Simulation summary

BaMgSeSO8 in R3, rhombohedral, P = 2.5 GPa by HSE06 → volume 13 Å³/atom
ScInSi2O7 in Imma, orthorhombic, (001) biaxial strain, ε = -1% by HSE12s → computed band gap 5.1 eV
Fe2AlB2 (iron aluminum boride) in Cmmm, orthorhombic, uniaxial strain ε = +3.6% along [100] by MS-PBEl → density of states within about 0.2 eV of the Fermi level 0.224 states/eV per atom, spin polarisation near the Fermi level 18.77 %, largest spin moment on one atom 1.480 μB, energy relative to the unstrained cell 13.21 meV/atom, uniaxial stress, positive in tension 12.86 GPa [expt.: unstrained Fe2AlB2 (orthorhombic Fe2AlB2 type, Cmmm): ordered moment = 1.4 μB (for Fe, neutron powder diffraction)]
Ta15Ru in Pm-3m by r2SCAN → volume 18 Å³/atom
Nb2Ge in I4/mcm by r²SCAN+SOC → density of states within about 0.2 eV of the Fermi level 0.635 states/eV per atom
Sr2FeNbO6 (strontium iron niobium oxide) in C2/m, monoclinic by r2SCAN (remark: not the ground state) → volume 13 Å³/atom
Hf5Cd3 intermetallic in P4/mmm, tetragonal by rSCAN → density of states within about 0.2 eV of the Fermi level 0.612 states/eV per atom
LaSH in P-6m2, hexagonal by PBEsol → elastic Debye temperature 403.2 K
LaCdIn2Al4 in P4/mmm, +3% uniaxial strain along [110] by LDA → volume 22 Å³/atom
AgZnNbO4 (silver zinc niobium oxide) in I-4, tetragonal, (001) biaxial strain, ε = +1.5% by PET-OMat-S+D3(BJ) (machine-learned potential) → energy relative to the unstrained cell 0.614 meV/atom, mean in-plane stress, positive in tension 0.403 GPa
C6H6S6 in P21/c, monoclinic, uniaxial strain ε = +2.4% along [010] by rVV10 (remark: doubtful) → hole mass (harmonic mean over directions) 3.727 m_e
La2Co4InGa3 intermetallic in P-4m2, tetragonal, uniaxial strain ε = +1% along [001] by r2SCAN → density of states within about 0.2 eV of the Fermi level 0.600 states/eV per atom, energy relative to the unstrained cell 0.406 meV/atom, uniaxial stress, positive in tension 0.829 GPa
Mg2MnN3 (magnesium manganese nitride) in P-1, triclinic, uniaxial strain ε = -1% along [001] by PBEsol → longest distance from N to its first shell of neighbours 1.811 Å, mean transverse strain 0.823 %
SrTlO3 (strontium thallium oxide) in Pm-3m, cubic, fixed BaTlO3 cell by optB88-vdW → density of states within about 0.2 eV of the Fermi level 0.718 states/eV per atom
ordered Sr0.5Ca0.5O in P-3m1, trigonal, P-3m1-ordered, unlike-pair fraction 38% by r2SCAN → formation energy -3.0 eV/atom
TeSe3O in P1, triclinic, P = 4 GPa by TASK → computed smallest direct gap 1.535 eV